Calculated properties

Q: What does SevenNet-0+D3(BJ) (machine-learned potential) give for zinc silicate (No. 121)?
A: The average volume per atom is 13 Å³/atom.
When Zn2SiO4 (R-3) is measured, the volume is 12.52 Å³/atom (diffraction).

Q: What does TM give for ScAg2Ga (No. 123)?
A: The average volume per atom is 18 Å³/atom.

Q: What does HSE03+SOC give for Zr3Rh (No. 223)?
A: The average volume per atom is 20 Å³/atom.

Task: estimate the DFT-r2SCAN result for Ba3Sb2O8 (No. 166) (-1.2% biaxial strain in the (0001) plane).
Answer: average volume per atom 17 Å³/atom

Q: What does Stillinger-Weber (force field) give for CdZn3Se3Te (No. 156)?
A: The average volume per atom is 25 Å³/atom.

Q: What does PBE0 give for MgHgZn2Te4 (P3m1) (-2% biaxial strain in the (0001) plane)?
A: The average volume per atom is 31 Å³/atom.

Q: What does PET-OMat-S (machine-learned potential) give for alpha-iron disilicide (-0.8% biaxial strain in the (001) plane)?
A: The average volume per atom is 12 Å³/atom.
In experiments on unstrained FeSi2 (P4/mmm), the volume is 12.47 Å³/atom (diffraction).

Task: estimate the DFT-PBEsol result for In2TlAl2Sb5 (No. 44) (at 1.5 GPa).
Answer: average volume per atom 32 Å³/atom